[HISS] Cd4HgS4Se (Imm2): calculated smallest valence-to-conduction band gap at the same k-point = 1.782 eV
[HSEsol] RbLiCl2 (Cmcm): calculated smallest valence-to-conduction band gap at the same k-point = 6.368 eV
[HISS] La2Pd2O5 (P42/m), (110) surface, 9.4 Å film: calculated smallest valence-to-conduction band gap at the same k-point = 2.837 eV
[mBEEF] ZrBrCl (P21/m), isolated sheet, 2-layer stack: calculated smallest valence-to-conduction band gap at the same k-point = 0.633 eV
[DFT-r2SCAN] RbI3 (rubidium triiodide) (Pnma): calculated smallest valence-to-conduction band gap at the same k-point = 2.153 eV
[r2SCAN+D3(BJ)] GaAl2N3(100) slab (C2/m), film thickness 6.2 Å: calculated smallest valence-to-conduction band gap at the same k-point = 2.191 eV; vs measured: GaAl2N3 (alloy, P63mc): band gap 4.87 eV (film, optical transmittance and reflectance)
[DFT-HSE06] GaAl4P4As (Imm2): calculated smallest valence-to-conduction band gap at the same k-point = 2.028 eV
[HISS] RbSnInCl6 (P312): calculated smallest valence-to-conduction band gap at the same k-point = 4.496 eV
[DFT-HSE06] YInSnBr6 (P312): calculated smallest valence-to-conduction band gap at the same k-point = 3.544 eV
[DFT-PBEsol] Sr2Sn(001) slab (Pnma), film thickness 15.0 Å (remark: doubtful: the gap is so narrow that the bands may be crossed or inverted): calculated smallest valence-to-conduction band gap at the same k-point = 0.111 eV
[DFT-HSE06] GaBNP(11-20) slab (P3m1), film thickness 9.5 Å: calculated smallest valence-to-conduction band gap at the same k-point = 2.047 eV
[DFT-HSE06] RbAgHgTe2(100) slab (C2/m), film thickness 13.7 Å: calculated smallest valence-to-conduction band gap at the same k-point = 1.093 eV